r2SCAN meta-GGA run on Mo7Ni (space group P4/mmm) finished: atomic volume = 15.2 Å^3/atom
HSE06 hybrid DFT run on Au2CoMgB (space group P4/mmm) finished: atomic volume = 15.0 Å^3/atom
r2SCAN meta-GGA run on Pb2SnSTe2 (space group Imm2) finished: formation energy = -0.44 eV atom⁻¹
MGGAC run on quartz-type GeO2, uniaxial strain ∥ [0001]: -2% finished: electron band mass = 0.42 m_e
vdW-DF2 run on TaCu3Se4 (space group I-42m) finished: atomic volume = 24.7 Å^3/atom
r2SCAN meta-GGA run on FeAsO4 (space group C2) finished: largest single-site spin moment (m_max) = 4.008 Bohr magnetons [measured: FeAsO4 (P21/c): ordered moment = 4.01 μB (for Fe, 4.2 K, time-of-flight neutron powder diffraction)]
optPBE-vdW run on Sn3CuAgAu7 (space group Imm2) (remark: doubtful: it includes the strain energy of another functional's geometry) finished: formation energy = -0.01 eV atom⁻¹
MACE-MPA-0 (machine-learned potential) run on MoTa4HfSi4 (space group P4/m) (remark: without LO-TO splitting) finished: highest-frequency Γ mode without LO–TO splitting = 406 1/cm
DFT-LDA run on Ge3Si3C4 (space group Imm2) (remark: doubtful: it includes the strain energy of another functional's geometry) finished: formation energy = 0.32 eV atom⁻¹
DFT (PBEsol) run on Ag12Ni3CuNb8 (space group R-3m) finished: average DOS within approximately ±0.4 eV of the Fermi level = 1.278 states/eV per atom, spin polarization P close to the Fermi level = -9.86 %, largest single-site spin moment (m_max) = 0.418 Bohr magnetons
DFT (PBEsol) run on Mo5WTiTa (space group I4mm) finished: calculated energy band gap = 0.00 eV
MS0 run on In2AgAuNi (space group P3m1), uniaxial strain ∥ [11-20]: -2% finished: calculated energy band gap = 0.00 eV
r2SCAN meta-GGA run on fergusonite YNbO4 (space group C2/c), -2.25% biaxial strain in the (010) plane, other dimensions held finished: elastic strain energy = 17.84 meV atom⁻¹, avg. in-plane stress (+ = tension) = -10.41 GPa
DFT (PBEsol) run on CsFe2Sb2 (space group I4/mmm) finished: total magnetic moment per atom = 0.76 μ_B/atom
HSE06 hybrid DFT run on GaCu2Ti (space group Fm-3m) finished: average DOS within approximately ±0.2 eV of the Fermi level = 0.297 states/eV per atom, average vF = 7.179 10⁵ m/s
r2SCAN+D4 run on C3Cl3N3 (space group C2/c), at 4 GPa finished: atomic volume = 14.2 Å^3/atom [measured: C3Cl3N3 (Pmmn) at ambient pressure: volume = 21.63 Å³/atom (diffraction)]
r2SCAN meta-GGA run on stannite-type ZnCu2GeS4, uniaxial strain ∥ [001]: +2% finished: atomic volume = 18.6 Å^3/atom
MACE-MPA-0+D3(BJ) (machine-learned potential) run on NaSrSbCl6 (space group P312) finished: formation energy = -1.82 eV atom⁻¹
DFT (PBEsol) run on Al2Nb5C2N (space group R-3m) finished: average DOS within approximately ±0.2 eV of the Fermi level = 0.338 states/eV per atom
DFT (PBEsol) run on HfTiIr2Co2Ga2 (space group P-4m2), on the lattice of HfMnIr2Co2Ga2 finished: average DOS within approximately ±0.2 eV of the Fermi level = 0.480 states/eV per atom, spin polarization P close to the Fermi level = 29.76 %, largest single-site spin moment (m_max) = 0.827 Bohr magnetons, magnetocrystalline anisotropy per atom (positive favours an easy axis over an easy plane) = -0.080 meV atom⁻¹, magneto-crystalline anisotropy energy (MAE) per volume (positive values favour an easy axis) = -0.953 MJ/m³, mL (most magnetic element) = 0.006 Bohr magnetons
SevenNet-l3i5 (machine-learned potential) run on Ga3AlAsSb3 (space group R3m) finished: lowest ω_opt(Γ) (< 0 if imaginary) = 35.58 1/cm
MS0 run on B2 AuTi, pressurized to 5 GPa finished: average DOS within approximately ±0.2 eV of the Fermi level = 0.668 states/eV per atom, average vF = 3.990 10⁵ m/s, spin polarization P close to the Fermi level = 11.75 %, largest single-site spin moment (m_max) = 0.787 Bohr magnetons [measured: AuTi (orthorhombic Pmma) at ambient pressure: ordered moment = 0.15 μB (for Ti, neutron diffraction)]
r2SCAN-L run on SiH3Br (space group Cmc2_1) finished: electron band mass = 0.71 m_e
DFT (PBEsol) run on GaIn4Sb5 (space group I-4) (remark: without LO-TO splitting) finished: highest-frequency Γ mode without LO–TO splitting = 200 1/cm
HSE06 hybrid DFT run on SnGa2MgN4 (space group Pmm2), uniaxial strain ∥ [010]: -1.2% finished: calculated energy band gap = 1.75 eV
DFT (PBEsol) run on NiBa2O3F (space group P4/nmm) finished: atomic volume = 14.8 Å^3/atom
DFT (PBEsol) run on MgCa2BaSi2O8 (space group P-3m1) (remark: doubtful) finished: hole effective mass (harmonic mean over directions) = 1.804 m_e
AM05 run on Cd5Hg2Se7 (space group R3m) (remark: doubtful: the gap is so narrow that the bands may be crossed or inverted) finished: calculated smallest direct gap = 0.088 eV
r2SCAN+rVV10 run on SnPbSe2 (space group Amm2), uniaxial strain ∥ [010]: +2% finished: elastic strain energy = 1.983 meV atom⁻¹, uniaxial stress (tension positive) = 1.183 GPa
r2SCAN meta-GGA run on NbSc2NaO6 (space group R3) finished: strong-absorption edge at α = 10 × 10⁴ cm⁻¹ = 4.331 eV, optical reflectivity at a wavelength of 589 nm = 13.61 %, refractive index at 589 nm = 2.169, k (589 nm) = 0.000, refractive index at 193 nm = 2.340, k (193 nm) = 1.108
evGW@r2SCAN run on antifluorite Rb2O, pressurized to 0.5 GPa finished: calculated energy band gap = 3.59 eV
HSE06+BSE run on B3 BeTe, strained +4.5% in shear between [110] and [001] finished: BSE refractive index at 589 nm = 3.019 [measured: unstrained BeTe (F-43m): refractive index = 2.65 (at 589 nm)]